{"formula": "magnesium gallium selenide (MgGa2Se4)", "sg": "R-3m", "xc": "r2SCAN+rVV10", "calculated Eg^dir [eV]": 0.785, "measured": "band gap = 2.2 eV (290 K, optical absorption)"}